Simulation summary

1. delafossite GaCuO$_{2}$ (R$\bar{3}$m), [1$\bar{1}$00]–[0001] shear strain: +1.12%: PBEsol energy relative to the unstrained cell 0.129 meV/atom, shear stress 0.342 GPa
2. Al$_{3}$NiCoRu (P$\bar{3}$m1), P$\bar{3}$m1-type order, 0% pairs of dissimilar atoms: PBEsol density of states within about 0.4 eV of the Fermi level 0.457 states/eV per atom, energy relative to the P3m1 order 1.344 meV/atom
3. Mg$_{3}$CdS$_{3}$Se (Pmm2): PBEsol energy of formation -1.2 eV/atom
4. HfZrIr2Co2Pb2 (P-4m2): LDA (VWN) density of states within about 0.2 eV of the Fermi level 0.664 states/eV per atom, spin polarisation near the Fermi level 35.03 %, largest spin moment on one atom 0.732 μB
5. Zr4B2SbS (P-6m2): SevenNet-l3i5 (machine-learned potential) elastic constant C44 79.21 GPa, Poisson's ratio (Hill average) 0.297, longitudinal speed of sound in a polycrystal 5.819 km/s, transverse speed of sound in a polycrystal 3.125 km/s, elastic Debye temperature 397.7 K
6. TlSnAgS$_{3}$ (Cmcm), (001) plane strained biaxially by +1.6%: MS-B86bl volume 25 Å³/atom
7. ZrAl$_{2}$BaO$_{6}$ (R32): r2SCAN mean electron mass 1.59 m_e
8. V$_{2}$Ca$_{3}$O$_{7}$ (I4/mmm): HSE06 largest spin moment on one atom 1.038 μB
9. Bi$_{2}$NiCu$_{4}$Ag (Pm): PET-OMat-S (machine-learned potential) bulk modulus 91 GPa
10. Sn$_{3}$In$_{3}$Ir$_{4}$ (P2/m): PBEsol bulk modulus 151 GPa
11. TaC (Cmcm): PET-MAD-S 1.6 (machine-learned potential) energy of formation -0.3 eV/atom; vs experiment: TaC (Fm-3m): formation enthalpy -143.6 kJ/mol (298 K)
12. beta-cristobalite SiO$_{2}$ (Fd$\bar{3}$m), +3% uniaxial strain parallel to [111]: PBE0@PBE theoretical smallest direct gap 7.798 eV; vs experiment: unstrained SiO2 (P42/mnm): optical gap 8.75 eV (single crystal, 290 K, optical absorption threshold)